First-principles data

## AlOs4Ti2Sb (space group P4/mmm, tetragonal)
DFT-HSE06 results
theoretical VBM–CBM gap: 0.70 eV

## In3Hg3Ag10 (space group P-3m1, trigonal)
DFT-r2SCAN results
theoretical VBM–CBM gap: 0.00 eV

## Ca16AuTi15O48 (space group P1)
r²SCANh results
theoretical VBM–CBM gap: 1.62 eV

## lithium orthotitanate (space group Cmcm, orthorhombic)
DFT-HSE06 results
theoretical VBM–CBM gap: 6.56 eV

## yttrium hafnate pyrochlore
DFT-HSE06 results
theoretical VBM–CBM gap: 4.77 eV

## ordered In0.8Ga0.2As (space group P2_1, monoclinic)
DFT-HSE06 results
theoretical VBM–CBM gap: 0.54 eV
measured: In0.8Ga0.2As (alloy, zinc blende, F-43m): band gap = 0.51 eV (film, 300 K, photoluminescence)

## Cd2SCl2 (space group P-3m1, trigonal)
HSE06+D3 results
theoretical VBM–CBM gap: 3.04 eV

## Ta2Hf2In2N3 (space group P-3m1, trigonal)
DFT-r2SCAN results
theoretical VBM–CBM gap: 0.00 eV

## HgSO4 (space group Pmn21)
DFT-HSE06 results
theoretical VBM–CBM gap: 3.25 eV
measured: band gap = 4.13 eV (298 K, UV-Vis-NIR transmittance)

## RbKVSeO5F (space group P21/c)
DFT-HSE06 results
theoretical VBM–CBM gap: 4.82 eV

## WTi19Li9Na2B48 (space group P6mm, hexagonal)
DFT-r2SCAN results
theoretical VBM–CBM gap: 0.00 eV

## CdCl2-type nickel dioxide
r²SCAN+U+rVV10 results
theoretical VBM–CBM gap: 1.56 eV

## Ti4GaSe4S4 (space group F-43m, cubic)
DFT-HSE06 results
theoretical VBM–CBM gap: 0.93 eV

## Ta5Na2C6 (space group R-3m, rhombohedral)
DFT-r2SCAN results
theoretical VBM–CBM gap: 0.00 eV

## HgBaKSeSF (space group Pmmn, orthorhombic)
G0W0 with spin-orbit coupling results
theoretical VBM–CBM gap: 2.18 eV

## Cu4Ni3CoV4 (space group P4mm, tetragonal)
DFT-r2SCAN results
theoretical VBM–CBM gap: 0.00 eV

## TiSiAs (space group P4/nmm, tetragonal)
DFT-r2SCAN results
theoretical VBM–CBM gap: 0.00 eV

## ScB13C (space group Ima2)
DFT-HSE06 results
theoretical VBM–CBM gap: 0.68 eV

## Sn2Rb6O3Br4 (space group P-3m1, trigonal)
DFT-HSE06 results
theoretical VBM–CBM gap: 3.43 eV

## Pt2Ti4C3 (space group P-3m1, trigonal)
DFT-r2SCAN results
theoretical VBM–CBM gap: 0.00 eV

## Nb4La11TlO28 (space group Pm, monoclinic)
DFT-HSE06 results
theoretical VBM–CBM gap: 3.46 eV

## Ga4Ni5Co2Sb4 (space group R-3m, rhombohedral)
DFT-r2SCAN results
theoretical VBM–CBM gap: 0.00 eV

## PtMg2O4 (space group Imma, orthorhombic)
DFT-HSE06 results
theoretical VBM–CBM gap: 2.90 eV

## silicon mononitride (space group Pnnm, orthorhombic)
DFT-HSE06 results
theoretical VBM–CBM gap: 2.63 eV

## NaRuO4 (space group I41/a)
DFT-HSE06 results
theoretical VBM–CBM gap: 1.48 eV

## NH4RbCd2F6 (space group Pmn21)
DFT-HSE06 results
theoretical VBM–CBM gap: 5.36 eV

## Ga2In3CsO8 (space group R-3m, rhombohedral)
DFT-r2SCAN results
theoretical VBM–CBM gap: 2.05 eV

## AlHg (space group P4/nmm, tetragonal)
DFT-r2SCAN results
theoretical VBM–CBM gap: 0.00 eV

## CdGeTeO6 (space group P312)
DFT-r2SCAN results
theoretical VBM–CBM gap: 2.71 eV

## BeCoW (space group Imma, orthorhombic)
DFT-r2SCAN results
theoretical VBM–CBM gap: 0.00 eV

## monocalcium aluminate (space group Pnma, orthorhombic)
DFT-r2SCAN results
theoretical VBM–CBM gap: 4.94 eV

## Na3Ca2NbO6 (space group Fddd)
DFT-PBEsol results
theoretical VBM–CBM gap: 3.78 eV